Relaxed structures from a DFT study of I on C's site in C (Fd-3m)

They can include metastable forms and reference structures, such as a clean host or a free molecule. Learned potentials proposed many of the starting structures, and made any amorphous part.

A periodic cell (C127I, charge +2, atomic moments summing to 0.7 μB), relaxed in r2SCAN with forces of up to 0.34 eV/Å left:
128
Lattice="7.1195 -7.1195 0 7.1195 0 7.1195 0 -7.1195 7.1195" pbc="T T T"
C 4.854 -3.96 1.341
C 3.149 -2.257 1.341
C 1.583 -0.643 1.536
C 6.465 -5.492 1.568
C 3.983 -4.884 2.234
C 2.227 -3.129 2.233
C 7.59 -8.508 2.284
C 5.726 -6.632 2.288
C 6.682 -7.549 3.132
C 8.453 -5.777 3.137
C 3.109 -4.004 3.121
C 4.893 -2.22 3.116
C 4.855 -5.768 3.158
C 6.671 -3.957 3.16
C 1.344 -2.258 3.153
C 3.148 -0.446 3.153
C 7.559 -10.236 4.012
C 9.346 -8.457 4.025
C 5.782 -8.448 4.007
C 3.993 -6.669 4.014
C 7.564 -6.667 4.021
C 2.219 -4.892 4.001
C 5.775 -4.883 4.027
C 3.999 -3.113 4.009
C 6.675 -9.336 4.897
C 4.895 -7.557 4.898
C 8.455 -7.561 4.905
C 3.127 -5.782 4.881
C 6.672 -5.778 4.905
C 10.233 -5.781 4.898
C 1.331 -3.983 4.879
C 4.888 -4.005 4.901
C 8.454 -4.002 4.898
C 6.672 -2.263 4.854
C 3.109 -2.225 4.9
C 4.856 -0.446 4.857
C 7.555 -11.971 5.747
C 2.255 -6.672 5.748
C 5.778 -10.22 5.781
C 9.338 -10.224 5.788
C 4.008 -8.452 5.781
C 11.103 -8.457 5.78
C 7.561 -8.447 5.789
C 5.784 -6.671 5.789
C 9.341 -6.669 5.789
C 4.005 -4.893 5.789
C 7.564 -4.893 5.788
C 5.775 -3.131 5.779
C 6.473 -0.668 6.394
C 1.466 -5.64 6.534
C 6.669 -11.095 6.679
C 4.895 -9.336 6.676
C 8.453 -9.332 6.677
C 3.134 -7.563 6.679
C 6.674 -7.558 6.677
C 10.227 -7.561 6.674
C 4.899 -5.781 6.677
C 8.453 -5.781 6.677
C 12.001 -5.782 6.678
C 3.127 -3.986 6.678
C 6.673 -4.009 6.673
C 10.233 -4.003 6.676
C 4.856 -2.262 6.665
C 8.454 -2.242 6.672
C 12.845 -8.512 7.529
I 7.455 -13.867 7.648
C 9.375 -11.972 7.568
C 5.721 -11.931 7.582
C 4 -10.228 7.566
C 7.56 -10.213 7.567
C 11.113 -10.238 7.565
C 2.294 -8.512 7.577
C 5.784 -8.446 7.565
C 9.34 -8.446 7.566
C 4.015 -6.671 7.567
C 7.562 -6.67 7.565
C 11.111 -6.667 7.563
C 5.784 -4.893 7.566
C 9.341 -4.893 7.564
C 7.565 -3.126 7.562
C 12.004 -7.548 8.444
C 6.681 -2.237 8.446
C 8.45 -11.094 8.461
C 6.671 -9.33 8.458
C 10.234 -9.335 8.453
C 4.901 -7.561 8.457
C 8.453 -7.558 8.454
C 3.133 -5.784 8.459
C 6.675 -5.781 8.454
C 10.227 -5.778 8.457
C 4.895 -4.002 8.453
C 8.455 -4.009 8.456
C 11.128 -12.005 9.347
C 9.347 -10.22 9.348
C 12.901 -10.231 9.344
C 7.563 -8.446 9.342
C 11.124 -8.447 9.343
C 5.784 -6.669 9.342
C 9.34 -6.67 9.342
C 7.561 -4.893 9.342
C 9.412 -13.801 9.407
C 7.55 -11.924 9.418
C 5.776 -10.21 9.353
C 4.017 -8.456 9.351
C 10.235 -11.117 10.235
C 8.454 -9.336 10.232
C 12.017 -9.335 10.231
C 6.671 -7.562 10.226
C 10.234 -7.557 10.231
C 4.895 -5.781 10.232
C 8.453 -5.781 10.228
C 6.675 -4.002 10.232
C 11.12 -13.789 11.124
C 9.347 -12.005 11.132
C 12.897 -12.005 11.116
C 7.562 -10.229 11.126
C 11.124 -10.227 11.122
C 5.776 -8.457 11.106
C 9.347 -8.452 11.115
C 7.56 -6.672 11.109
C 12.014 -11.117 12.013
C 10.236 -9.339 12.012
C 8.45 -7.565 11.989
C 6.669 -5.783 11.99
C 12.843 -13.804 12.829
C 7.552 -8.522 12.82
C 11.12 -12.006 12.902
C 9.348 -10.237 12.9

A periodic cell (C127I, charge -1, atomic moments summing to 1.2 μB), relaxed in r2SCAN with forces of up to 0.51 eV/Å left:
128
Lattice="7.1195 -7.1195 0 7.1195 0 7.1195 0 -7.1195 7.1195" pbc="T T T"
C 4.908 -3.977 1.333
C 3.162 -2.257 1.313
C 6.577 -5.624 1.476
C 1.574 -0.563 1.516
C 4.031 -4.909 2.216
C 2.257 -3.137 2.213
C 7.63 -8.492 2.265
C 5.781 -6.662 2.265
C 4.921 -2.3 3.042
C 6.723 -7.568 3.116
C 4.906 -5.802 3.132
C 8.514 -5.807 3.128
C 3.145 -4.033 3.097
C 6.725 -4.026 3.115
C 1.38 -2.255 3.128
C 3.212 -0.468 3.158
C 7.615 -10.235 3.999
C 5.822 -8.46 4
C 9.395 -8.481 4.015
C 4.032 -6.686 3.999
C 7.614 -6.69 4.009
C 2.262 -4.904 3.987
C 5.819 -4.919 4.004
C 4.031 -3.16 3.982
C 6.703 -2.336 4.788
C 4.929 -0.724 4.823
C 6.719 -9.344 4.889
C 4.93 -7.574 4.889
C 8.508 -7.581 4.895
C 3.166 -5.802 4.87
C 6.718 -5.805 4.892
C 10.315 -5.82 4.912
C 1.402 -3.967 4.873
C 4.929 -4.037 4.888
C 8.503 -4.037 4.887
C 3.135 -2.279 4.893
C 7.676 -11.914 5.74
C 2.286 -6.664 5.745
C 6.023 -0.517 5.682
C 5.825 -10.225 5.782
C 9.39 -10.247 5.777
C 11.12 -8.564 5.768
C 4.034 -8.461 5.778
C 7.61 -8.463 5.781
C 5.824 -6.691 5.78
C 9.4 -6.697 5.784
C 4.044 -4.917 5.779
C 7.606 -4.919 5.779
C 5.815 -3.159 5.768
C 1.506 -5.646 6.571
C 8.44 -2.241 6.648
C 6.729 -11.089 6.682
C 4.929 -9.346 6.668
C 8.505 -9.35 6.671
C 3.152 -7.57 6.671
C 6.718 -7.577 6.669
C 10.293 -7.592 6.654
C 4.936 -5.804 6.67
C 8.502 -5.804 6.668
C 12.055 -5.706 6.709
C 3.167 -4.019 6.683
C 6.71 -4.031 6.663
C 10.261 -4.003 6.665
C 4.894 -2.299 6.698
I 7.362 -14.108 7.363
C 11.177 -6.688 7.546
C 7.58 -3.128 7.547
C 9.414 -12.004 7.567
C 5.777 -11.931 7.616
C 11.153 -10.283 7.567
C 4.034 -10.238 7.558
C 7.612 -10.227 7.564
C 12.805 -8.58 7.644
C 2.291 -8.49 7.577
C 5.824 -8.463 7.557
C 9.394 -8.468 7.559
C 4.046 -6.69 7.563
C 7.608 -6.69 7.558
C 5.823 -4.918 7.561
C 9.379 -4.904 7.554
C 6.715 -9.353 8.447
C 4.936 -7.582 8.447
C 8.499 -7.581 8.445
C 6.716 -5.802 8.447
C 10.272 -5.8 8.436
C 8.485 -4.015 8.439
C 8.498 -11.132 8.453
C 10.272 -9.368 8.456
C 12.022 -7.599 8.464
C 3.176 -5.805 8.469
C 4.938 -4.036 8.464
C 6.685 -2.256 8.458
C 5.815 -10.262 9.318
C 9.385 -10.253 9.343
C 4.049 -8.488 9.327
C 7.605 -8.469 9.335
C 5.828 -6.694 9.338
C 9.379 -6.686 9.332
C 7.599 -4.901 9.331
C 9.457 -13.827 9.407
C 7.6 -12.006 9.367
C 11.18 -12.041 9.361
C 12.947 -10.257 9.354
C 11.139 -8.463 9.356
C 10.283 -11.144 10.238
C 8.494 -9.368 10.223
C 12.049 -9.353 10.234
C 6.697 -7.594 10.214
C 10.257 -7.58 10.233
C 8.487 -5.79 10.213
C 6.718 -4.005 10.228
C 4.968 -5.813 10.259
C 5.792 -8.605 11
C 9.407 -12.045 11.131
C 12.959 -11.989 11.118
C 7.611 -10.292 11.097
C 11.157 -10.237 11.126
C 9.366 -8.461 11.109
C 7.59 -6.659 11.107
C 11.238 -13.854 11.168
C 12.054 -11.115 12.012
C 10.256 -9.347 12.01
C 8.466 -7.566 11.964
C 6.777 -5.655 12.004
C 7.444 -8.432 12.715
C 11.161 -12.002 12.911
C 9.357 -10.239 12.896
C 13.167 -13.429 13.09

A periodic cell (C127I, charge -2, atomic moments summing to 0.6 μB), relaxed in r2SCAN with forces of up to 0.33 eV/Å left:
128
Lattice="7.1195 -7.1195 0 7.1195 0 7.1195 0 -7.1195 7.1195" pbc="T T T"
C 4.891 -3.976 1.32
C 3.151 -2.226 1.319
C 1.455 -0.529 1.416
C 6.583 -5.642 1.479
C 4.003 -4.874 2.22
C 2.233 -3.1 2.21
C 7.626 -8.466 2.289
C 5.756 -6.575 2.338
C 6.699 -7.526 3.15
C 8.468 -5.762 3.105
C 3.122 -3.991 3.087
C 6.699 -3.962 3.118
C 1.349 -2.213 3.125
C 4.91 -2.209 3.095
C 3.124 -0.417 3.094
C 4.892 -5.733 3.162
C 7.578 -10.212 3.995
C 5.802 -8.433 4.017
C 9.326 -8.441 3.971
C 4.02 -6.643 4.01
C 7.579 -6.645 4.016
C 2.24 -4.873 3.983
C 5.791 -4.864 4.002
C 3.996 -3.108 3.963
C 4.911 -4.005 4.849
C 3.038 -2.234 4.813
C 4.788 -0.476 4.818
C 6.688 -9.329 4.895
C 4.913 -7.541 4.897
C 8.46 -7.544 4.889
C 3.156 -5.76 4.87
C 6.688 -5.753 4.896
C 10.241 -5.773 4.882
C 1.353 -3.957 4.866
C 8.473 -3.987 4.882
C 6.701 -2.215 4.87
C 10.971 -8.513 5.635
C 7.619 -11.951 5.713
C 2.297 -6.627 5.741
C 5.769 -3.139 5.698
C 5.801 -10.23 5.784
C 9.339 -10.21 5.751
C 4.028 -8.439 5.782
C 7.571 -8.435 5.781
C 9.343 -6.658 5.78
C 5.8 -6.648 5.783
C 4.03 -4.865 5.766
C 7.573 -4.862 5.781
C 12.544 -7.033 5.994
C 4.775 -2.264 6.422
C 1.535 -5.597 6.551
C 8.497 -2.235 6.647
C 6.697 -11.117 6.668
C 4.915 -9.332 6.669
C 8.46 -9.328 6.664
C 12.648 -8.271 6.699
C 10.207 -7.577 6.659
C 3.15 -7.54 6.669
C 6.688 -7.543 6.67
C 4.915 -5.753 6.666
C 8.46 -5.761 6.667
C 11.943 -5.833 6.706
C 6.667 -3.965 6.657
C 10.257 -4.007 6.664
C 3.155 -3.947 6.66
I 7.263 -14.015 7.157
C 9.411 -11.945 7.535
C 11.153 -10.172 7.514
C 5.761 -11.982 7.575
C 4.02 -10.225 7.556
C 7.576 -10.216 7.554
C 2.287 -8.472 7.567
C 5.8 -8.435 7.558
C 9.339 -8.437 7.555
C 7.572 -6.65 7.559
C 11.087 -6.666 7.618
C 4.03 -6.647 7.555
C 5.799 -4.86 7.552
C 9.347 -4.877 7.56
C 7.559 -3.073 7.552
C 13.082 -8.236 7.966
C 8.482 -11.091 8.44
C 6.691 -9.323 8.447
C 10.267 -9.3 8.436
C 4.915 -7.541 8.446
C 6.686 -5.757 8.445
C 3.145 -5.749 8.437
C 4.922 -3.953 8.429
C 8.454 -3.98 8.439
C 8.461 -7.543 8.45
C 10.22 -5.772 8.468
C 6.717 -2.201 8.543
C 12.016 -7.476 8.621
C 9.368 -13.771 9.33
C 11.152 -11.98 9.33
C 5.794 -10.212 9.331
C 9.373 -10.203 9.329
C 4.022 -8.437 9.329
C 7.574 -8.429 9.341
C 5.799 -6.65 9.338
C 9.349 -6.655 9.344
C 7.574 -4.873 9.336
C 7.575 -11.961 9.362
C 12.928 -10.214 9.358
C 11.13 -8.423 9.382
C 10.258 -11.101 10.225
C 8.479 -9.318 10.22
C 6.685 -7.537 10.235
C 10.246 -7.545 10.242
C 4.919 -5.76 10.228
C 8.475 -5.775 10.217
C 6.68 -3.982 10.227
C 12.031 -9.33 10.25
C 11.118 -13.773 11.092
C 9.358 -11.996 11.113
C 12.952 -12.009 11.129
C 7.581 -10.209 11.105
C 11.149 -10.228 11.133
C 5.784 -8.436 11.107
C 9.374 -8.431 11.111
C 7.585 -6.639 11.12
C 6.782 -5.697 11.934
C 12.04 -11.134 12.021
C 10.26 -9.334 12.011
C 8.498 -7.56 11.984
C 7.668 -8.515 12.843
C 11.135 -12.031 12.908
C 9.379 -10.243 12.9

A periodic cell (C127I, charge -3), relaxed in r2SCAN with forces of up to 0.57 eV/Å left:
128
Lattice="7.1195 -7.1195 0 7.1195 0 7.1195 0 -7.1195 7.1195" pbc="T T T"
C 4.893 -3.977 1.316
C 3.15 -2.222 1.318
C 1.447 -0.523 1.41
C 6.584 -5.653 1.467
C 4.005 -4.873 2.217
C 2.234 -3.097 2.209
C 7.626 -8.462 2.286
C 5.76 -6.571 2.335
C 6.7 -7.525 3.148
C 8.468 -5.762 3.101
C 3.123 -3.99 3.086
C 6.7 -3.965 3.113
C 1.351 -2.21 3.124
C 4.911 -2.209 3.095
C 3.127 -0.415 3.094
C 4.894 -5.734 3.159
C 7.579 -10.208 3.994
C 5.802 -8.431 4.016
C 9.327 -8.439 3.971
C 4.023 -6.644 4.008
C 7.58 -6.643 4.015
C 2.243 -4.871 3.985
C 5.791 -4.865 4
C 3.998 -3.109 3.964
C 4.912 -4.009 4.849
C 3.038 -2.232 4.813
C 4.799 -0.477 4.827
C 6.689 -9.327 4.894
C 4.913 -7.539 4.896
C 8.46 -7.543 4.888
C 3.157 -5.761 4.87
C 6.689 -5.753 4.894
C 10.242 -5.774 4.883
C 1.356 -3.951 4.866
C 8.472 -3.987 4.881
C 6.695 -2.22 4.872
C 10.967 -8.516 5.639
C 7.631 -11.942 5.714
C 2.298 -6.622 5.744
C 5.764 -3.146 5.704
C 5.801 -10.229 5.785
C 9.34 -10.207 5.75
C 4.027 -8.437 5.783
C 7.572 -8.434 5.781
C 9.343 -6.659 5.782
C 5.8 -6.648 5.783
C 4.03 -4.867 5.766
C 7.573 -4.862 5.782
C 12.539 -7.05 6.009
C 4.76 -2.276 6.431
C 1.546 -5.583 6.545
C 8.495 -2.232 6.643
C 6.701 -11.115 6.669
C 4.915 -9.33 6.669
C 8.462 -9.327 6.664
C 12.62 -8.292 6.715
C 10.206 -7.581 6.66
C 3.147 -7.54 6.669
C 6.688 -7.541 6.671
C 4.915 -5.753 6.667
C 8.459 -5.76 6.667
C 11.932 -5.835 6.705
C 6.666 -3.965 6.659
C 10.255 -4.005 6.664
C 3.155 -3.95 6.664
I 7.246 -14.028 7.114
C 9.411 -11.945 7.529
C 11.146 -10.179 7.513
C 5.766 -11.982 7.57
C 4.019 -10.224 7.554
C 7.578 -10.214 7.554
C 2.284 -8.466 7.564
C 5.801 -8.433 7.557
C 9.34 -8.438 7.555
C 11.087 -6.663 7.619
C 4.03 -6.645 7.557
C 7.572 -6.649 7.56
C 5.797 -4.861 7.554
C 9.345 -4.875 7.56
C 7.555 -3.071 7.552
C 13.078 -8.239 7.971
C 8.482 -11.093 8.439
C 6.692 -9.321 8.448
C 10.266 -9.302 8.437
C 4.916 -7.54 8.447
C 6.686 -5.757 8.448
C 3.144 -5.747 8.438
C 4.92 -3.954 8.429
C 8.452 -3.978 8.438
C 8.463 -7.543 8.452
C 10.22 -5.771 8.468
C 6.716 -2.198 8.55
C 12.018 -7.479 8.626
C 9.365 -13.773 9.325
C 11.153 -11.981 9.331
C 5.795 -10.212 9.33
C 9.373 -10.204 9.329
C 4.021 -8.436 9.329
C 7.574 -8.428 9.343
C 5.801 -6.65 9.342
C 9.35 -6.654 9.344
C 7.575 -4.871 9.337
C 7.574 -11.969 9.352
C 12.929 -10.211 9.359
C 11.127 -8.427 9.382
C 10.258 -11.1 10.227
C 8.479 -9.319 10.22
C 6.687 -7.537 10.24
C 10.248 -7.547 10.241
C 4.922 -5.759 10.232
C 8.478 -5.773 10.217
C 6.68 -3.978 10.228
C 12.03 -9.331 10.251
C 11.121 -13.773 11.098
C 9.357 -11.997 11.112
C 12.957 -12.008 11.136
C 7.578 -10.211 11.104
C 11.149 -10.228 11.135
C 5.784 -8.44 11.113
C 9.376 -8.429 11.111
C 7.587 -6.632 11.124
C 6.797 -5.682 11.935
C 12.041 -11.134 12.024
C 10.26 -9.334 12.011
C 8.504 -7.56 11.983
C 7.679 -8.524 12.827
C 11.133 -12.032 12.91
C 9.378 -10.243 12.901

A periodic cell (C127I, charge -3, atomic moments summing to 1.1 μB), relaxed in r2SCAN with forces of up to 0.38 eV/Å left:
128
Lattice="7.1195 -7.1195 0 7.1195 0 7.1195 0 -7.1195 7.1195" pbc="T T T"
C 4.893 -3.978 1.32
C 3.145 -2.222 1.318
C 1.466 -0.516 1.446
C 6.59 -5.643 1.491
C 4.004 -4.874 2.22
C 2.231 -3.097 2.209
C 7.63 -8.456 2.29
C 5.761 -6.572 2.34
C 8.471 -5.762 3.113
C 3.12 -3.991 3.086
C 6.702 -3.97 3.112
C 1.347 -2.211 3.127
C 4.909 -2.21 3.092
C 3.131 -0.413 3.103
C 6.7 -7.523 3.155
C 4.891 -5.736 3.164
C 7.577 -10.21 3.996
C 5.801 -8.431 4.02
C 9.327 -8.44 3.975
C 4.017 -6.644 4.01
C 7.58 -6.645 4.017
C 2.239 -4.873 3.982
C 5.791 -4.866 4.002
C 3.995 -3.109 3.962
C 4.909 -4.008 4.849
C 3.038 -2.235 4.814
C 4.79 -0.48 4.819
C 6.687 -9.329 4.898
C 4.909 -7.541 4.9
C 8.461 -7.544 4.891
C 3.15 -5.763 4.869
C 6.688 -5.752 4.898
C 10.245 -5.773 4.885
C 1.353 -3.955 4.865
C 8.473 -3.986 4.881
C 6.708 -2.228 4.851
C 10.974 -8.514 5.634
C 7.62 -11.952 5.716
C 5.769 -3.142 5.694
C 5.8 -10.231 5.788
C 9.338 -10.209 5.751
C 4.021 -8.437 5.785
C 7.571 -8.435 5.782
C 9.345 -6.659 5.783
C 2.29 -6.624 5.751
C 5.799 -6.648 5.785
C 4.026 -4.867 5.765
C 7.572 -4.862 5.781
C 12.538 -7.039 5.994
C 4.78 -2.264 6.419
C 1.538 -5.59 6.553
C 8.486 -2.229 6.638
C 6.699 -11.121 6.67
C 4.912 -9.331 6.67
C 8.46 -9.33 6.664
C 12.653 -8.268 6.695
C 10.208 -7.577 6.66
C 3.139 -7.534 6.674
C 6.686 -7.542 6.671
C 4.912 -5.753 6.668
C 8.46 -5.76 6.667
C 11.949 -5.836 6.705
C 6.667 -3.963 6.655
C 10.258 -4.007 6.664
C 3.156 -3.948 6.661
I 7.276 -14.024 7.133
C 9.409 -11.944 7.535
C 11.155 -10.171 7.512
C 5.771 -11.99 7.579
C 4.018 -10.225 7.558
C 7.576 -10.219 7.555
C 2.274 -8.458 7.575
C 5.798 -8.434 7.559
C 9.34 -8.438 7.555
C 11.09 -6.665 7.617
C 4.026 -6.645 7.558
C 7.572 -6.65 7.559
C 5.798 -4.859 7.552
C 9.346 -4.875 7.56
C 7.555 -3.065 7.55
C 13.081 -8.227 7.964
C 8.481 -11.092 8.444
C 6.69 -9.323 8.447
C 10.267 -9.3 8.436
C 4.914 -7.54 8.447
C 8.462 -7.545 8.45
C 6.685 -5.756 8.445
C 3.145 -5.747 8.444
C 8.452 -3.976 8.437
C 4.923 -3.95 8.43
C 10.22 -5.771 8.467
C 6.72 -2.192 8.539
C 12.019 -7.476 8.62
C 9.374 -13.773 9.35
C 11.153 -11.978 9.332
C 5.795 -10.214 9.33
C 9.372 -10.204 9.328
C 4.021 -8.436 9.329
C 7.573 -8.432 9.339
C 5.799 -6.651 9.338
C 9.35 -6.655 9.342
C 7.573 -4.871 9.334
C 7.574 -11.967 9.366
C 12.931 -10.207 9.356
C 11.13 -8.421 9.382
C 10.258 -11.101 10.227
C 8.48 -9.322 10.216
C 6.684 -7.538 10.234
C 10.246 -7.546 10.239
C 4.92 -5.759 10.229
C 8.474 -5.774 10.214
C 6.679 -3.978 10.226
C 12.031 -9.328 10.251
C 11.124 -13.775 11.098
C 9.359 -11.996 11.117
C 12.956 -12.009 11.129
C 7.577 -10.218 11.094
C 11.149 -10.227 11.135
C 5.784 -8.439 11.103
C 9.372 -8.429 11.108
C 7.582 -6.639 11.114
C 6.789 -5.692 11.927
C 12.041 -11.134 12.023
C 10.257 -9.332 12.011
C 8.488 -7.573 11.971
C 7.671 -8.555 12.787
C 11.136 -12.032 12.91
C 9.377 -10.24 12.903

A periodic cell (C127I, atomic moments summing to 0.6 μB), relaxed in r2SCAN with forces of up to 0.50 eV/Å left:
128
Lattice="7.1195 -7.1195 0 7.1195 0 7.1195 0 -7.1195 7.1195" pbc="T T T"
C 4.91 -3.972 1.341
C 3.166 -2.255 1.321
C 6.587 -5.622 1.483
C 1.575 -0.556 1.527
C 4.028 -4.907 2.213
C 2.255 -3.136 2.21
C 7.622 -8.491 2.251
C 5.78 -6.663 2.252
C 6.717 -7.569 3.111
C 4.907 -5.803 3.124
C 8.517 -5.805 3.134
C 3.142 -4.033 3.094
C 6.725 -4.019 3.121
C 1.369 -2.255 3.119
C 4.926 -2.29 3.065
C 3.221 -0.471 3.173
C 7.607 -10.234 3.991
C 5.821 -8.461 3.994
C 9.385 -8.483 4.01
C 4.037 -6.688 3.991
C 7.61 -6.691 4.005
C 2.26 -4.906 3.982
C 5.819 -4.921 3.999
C 4.027 -3.161 3.981
C 6.714 -2.333 4.804
C 6.717 -9.345 4.884
C 4.932 -7.575 4.885
C 8.501 -7.582 4.892
C 3.171 -5.803 4.861
C 6.716 -5.806 4.89
C 10.315 -5.818 4.92
C 1.391 -3.973 4.863
C 4.927 -4.045 4.879
C 8.507 -4.037 4.889
C 3.114 -2.289 4.88
C 4.936 -0.74 4.888
C 7.667 -11.922 5.731
C 2.297 -6.662 5.736
C 9.376 -10.254 5.772
C 5.825 -10.225 5.78
C 11.086 -8.592 5.76
C 4.039 -8.461 5.776
C 7.605 -8.463 5.779
C 5.824 -6.692 5.778
C 9.393 -6.697 5.783
C 4.045 -4.921 5.774
C 7.606 -4.92 5.777
C 5.806 -3.176 5.761
C 5.965 -0.593 5.903
C 1.528 -5.625 6.544
C 8.448 -2.234 6.645
C 6.727 -11.09 6.679
C 8.499 -9.352 6.668
C 4.931 -9.345 6.669
C 3.158 -7.569 6.67
C 6.716 -7.578 6.669
C 10.277 -7.596 6.651
C 4.937 -5.806 6.669
C 8.497 -5.804 6.668
C 12.056 -5.698 6.716
C 3.167 -4.019 6.677
C 6.707 -4.036 6.659
C 10.263 -3.999 6.668
C 4.854 -2.333 6.668
I 7.427 -14.041 7.386
C 12.809 -8.481 7.461
C 11.161 -6.674 7.541
C 7.582 -3.126 7.536
C 9.421 -11.998 7.564
C 5.777 -11.922 7.619
C 11.147 -10.289 7.568
C 4.036 -10.235 7.561
C 7.611 -10.227 7.565
C 2.297 -8.491 7.578
C 5.825 -8.464 7.56
C 9.387 -8.47 7.558
C 4.051 -6.691 7.565
C 7.605 -6.691 7.559
C 5.823 -4.92 7.561
C 9.374 -4.901 7.551
C 10.272 -9.369 8.449
C 8.495 -7.581 8.447
C 12.022 -7.572 8.423
C 6.715 -5.804 8.45
C 10.264 -5.793 8.436
C 8.483 -4.013 8.436
C 6.692 -2.234 8.403
C 8.499 -11.129 8.453
C 6.715 -9.352 8.451
C 4.939 -7.582 8.453
C 3.181 -5.804 8.47
C 4.936 -4.036 8.46
C 5.818 -10.255 9.33
C 9.388 -10.252 9.343
C 12.938 -10.239 9.324
C 4.054 -8.483 9.339
C 7.604 -8.47 9.341
C 11.151 -8.465 9.33
C 5.829 -6.697 9.347
C 9.376 -6.685 9.33
C 7.597 -4.901 9.329
C 9.466 -13.819 9.422
C 7.608 -11.998 9.376
C 11.181 -12.043 9.364
C 10.285 -11.144 10.238
C 8.496 -9.369 10.225
C 12.052 -9.348 10.218
C 6.699 -7.596 10.229
C 10.266 -7.577 10.22
C 8.484 -5.793 10.216
C 6.715 -3.999 10.217
C 4.968 -5.817 10.267
C 5.804 -8.595 11.038
C 9.41 -12.043 11.135
C 12.958 -11.997 11.118
C 7.615 -10.291 11.102
C 11.163 -10.236 11.118
C 9.375 -8.464 11.105
C 7.587 -6.672 11.115
C 11.245 -13.855 11.198
C 12.057 -11.116 12.01
C 10.264 -9.348 12.006
C 8.469 -7.57 11.974
C 6.766 -5.697 12.009
C 7.496 -8.473 12.758
C 11.163 -11.997 12.912
C 9.367 -10.239 12.893
C 13.165 -13.455 13.118
